WC gives the (11-20) surface of Mg3ZnO4 (P3m1) (8.2 Å film) a calculated direct band gap of 2.353 eV. DFT-LDA gives an ultrathin sheet of Sb4S3Se3 an IP of 5.47 eV. DFT (PBEsol) gives the (100) surface plane of orthorhombic Ru3Pt (No. 44) (4.1 Å thick layer) (remark: doubtful) a N(E) within ~0.2 eV of EF of 1.528 states/eV per atom. DFT-LDA gives GeSi2N4 (P21/m) a calculated direct band gap of 3.959 eV. r2SCAN meta-GGA gives monoclinic CsRbSnBr2I4 (No. 8) (remark: doubtful: it includes the strain energy of another functional's geometry) a mixing energy relative to Cs2SnBr2I4 and Rb2SnBr2I4 in the Imm2 structure of -0.715 meV per atom. MACE-MPA-0 (machine-learned potential) predicts that rhombohedral Ga5P3As2 (No. 160) has an arithmetic mean of the Voigt and Reuss shear moduli of 40.20 GPa, a VRH-averaged elastic modulus E of 102.5 GPa, a single-crystal elastic constant C11 of 134.9 GPa, a single-crystal elastic constant C12 of 49.44 GPa, a single-crystal elastic constant C13 of 42.14 GPa and a single-crystal elastic constant C33 of 143.7 GPa. DFT (PBEsol) gives the (001) surface of Mg2ZnO3 (Immm) (13.5 Å film) an IP of 4.36 eV. Measurements on CdCr2Se4 (Fd-3m) find a saturation moment per atom of 0.86 μB (spinel, 4.2 K). LAK predicts that spinel CdCr2Se4 (Fd-3m) has a magnetization M of 0.86 μB/atom. DFT (PBE) gives neutral Mg_Cd (site 3 of 4) in monoclinic MgCd4Se5 (No. 8) (30-atom supercell, referenced to the pure elements) a defect formation enthalpy ΔHf of -1.25 eV. WC predicts that trigonal NbGe2 (No. 153) has a N(E) within ~0.4 eV of EF of 0.351 states/eV per atom. DFT-LDA predicts that the (100) surface of Fe2SeTe (Pmmn) (3.9 Å film) (remark: doubtful: it includes the strain energy of another functional's geometry) has a surface energy of 0.44 J/m^2. As measured, Sb2Se3 (Pnma) has a band gap of 1.18 eV (298 K). r2SCAN+rVV10 gives orthorhombic Sb2Se3 (No. 62) a calculated energy gap of 0.98 eV. r2SCAN+rVV10 gives SnGeBi4Te8 (C2/m) (remark: doubtful: it includes the strain energy of another functional's geometry) a formation energy per atom of -0.23 eV per atom. PBE+D4 gives an ultrathin sheet of hexagonal GaS (No. 187) (thickness 1 layer) an electron affinity (EA) of 3.72 eV. DFT (PBEsol) gives the (100) surface of Si3CGe2 (Imm2) (5.4 Å film) a mean nearest-neighbor separation of 2.057 Å, a distance between the top and bottom atomic planes of the slab of 4.557 Å and a closest atom–atom distance of 1.803 Å. As measured, BaZr0.5Sn0.5O3 (alloy, Pm-3m) has a band gap of 4.2 eV (UV-vis diffuse reflectance at room temperature). HSE06@PBE predicts that Ba2ZrSnO6 (P4/mmm) has a calculated width of the largest electronic gap close to EF of 4.696 eV and a calculated HOMO-LUMO gap of 4.696 eV. DFT (PBEsol) gives Zn6Se3TeS2 (P2) a longitudinal wave speed cL in a polycrystal of 4.577 km s⁻¹, a transverse wave speed cT in a polycrystalline solid of 2.476 km s⁻¹ and a Debye temperature from elastic constants of 303.2 K. r2SCAN+D3(BJ) predicts that As_S (site 3 of 3) in trigonal W4S3Se5 (No. 156) (11.1% As-doped) has a lattice parameter a of 3.259 Å, a cell parameter along the c axis of 25.56 Å, an average distance from the dopant site to its 3 nearest neighbors of 2.520 Å and a change in average atomic volume of 0.262 %. HSE06 hybrid DFT gives monoclinic ThTi2O6 (No. 15) a calculated width of the largest electronic gap close to EF of 4.908 eV and a calculated HOMO-LUMO gap of 4.908 eV. revPBE gives the (11-20) surface plane of rhombohedral Li4NCl (No. 166) (7.2 Å thick layer) a surface energy of 0.53 J/m^2. DFT-LDA gives rhombohedral InSbSeTe2 (No. 160) a V/N of 28.7 A^3/atom. DFT (PBE) gives the (11-20) surface plane of hexagonal Li3As (No. 191) (11.3 Å thick layer) a calculated direct band gap of 1.012 eV. WC predicts that orthorhombic ZrNbN2 (No. 51) has a N(E) within ~0.4 eV of EF of 0.397 states/eV per atom. PET-OMAD-S (machine-learned potential) predicts that the (100) surface plane of tetragonal Mg2SnSiN4 (No. 82) (9.5 Å thick layer) has a surface energy of 2.90 J/m^2.